First-principles data

Compound, Symmetry, System, Theory, Remark, Result, lab value
TiN, -, "uniaxial ε_[110] = +1.5%, ε_⊥ = 0", WC, -, density of states within about 0.2 eV of the Fermi energy 0.413 states/eV per atom; average electron speed at the Fermi level 7.153 10⁵ m/s, -
monoclinic Sc5AlN6, P2/m, -, RPBE, doubtful: the gap is so narrow that the bands may be inverted, electron band mass 0.24 m_e, -
orthorhombic NbTi3O8, Pmm2, (100)-plane biaxial strain: +4.5%, r²SCAN, -, mean atomic volume 18.5 Å3/atom, -
hexagonal Ba3SrTa2O9, P6_3/mmc, (10-10)-plane biaxial strain: -1.6%, r²SCAN, -, mean atomic volume 16.4 Å3/atom, unstrained Ba3SrTa2O9 (P63/mmc): volume = 16.34 Å³/atom (diffraction)
orthorhombic NbMoN2, Pmm2, (001)-plane biaxial strain: -3.6%, revTPSS, -, mean atomic volume 9.9 Å3/atom, -
CaF2-type CoSi2, -, (001)-plane biaxial strain: +1.6%, DFT-LDA, without LO-TO splitting, highest-frequency Γ mode without LO–TO splitting 363 cm⁻¹, -
monoclinic Y2TaNbO8, C2, (010)-plane biaxial strain: -1.2%, GGA-PBE, doubtful, electron band mass 2.13 m_e, -
TaOCl3, P42/mnm, at 1.5 GPa, r²SCAN+D3(BJ), -, cell parameter a 10.58 Å; lattice parameter c 3.794 Å; mass density 4.743 g/cm^3; nearest-neighbor distance averaged over all atoms 2.180 Å; average nearest-neighbor distance at the 2-coordinate Ta site 1.911 Å, -
rhombohedral NbTaCSi, R3m, -, SevenNet-0 (machine-learned potential), -, formation energy per atom -0.59 eV/atom, -
tetragonal CoPtAl2, P4/mmm, -, PET-OMat-S (machine-learned potential), -, mean atomic volume 13.2 Å3/atom, -
trigonal Al3PAs2, P3m1, -, GGA-PBEsol, -, shear sound speed (polycrystalline) 3.553 km s⁻¹; Debye temperature from elastic constants 420.1 K, -
monoclinic ZnGa2Se2Te2, C2, -, GGA-PBEsol, -, mean atomic volume 26.7 Å3/atom, -
hexagonal LaTiAl4, P6/mmm, +3% [11-20] uniaxial strain, r²SCAN+SOC, -, "density of states within about 0.2 eV of the Fermi energy 0.609 states/eV per atom; strain energy 7.922 meV per atom; uniaxial stress (+ tensile, − compressive) 4.064 GPa", -
trigonal Sb2AlNP2, P3m1, -, GGA-PBEsol, -, bulk modulus B 62 GPa, -
tetragonal Ca4P2O, I4/mmm, (110)-plane biaxial strain: +1.5%, HSE06@PBE, -, computed direct band gap 2.446 eV, -
MgZn2O3, P3m1, +3% biaxial strain in the (0001) plane, HSE06@PBE, -, computed direct band gap 2.933 eV, "MgZn2O3 (alloy, P63mc): band gap = 3.99 eV (film, optical transmission)"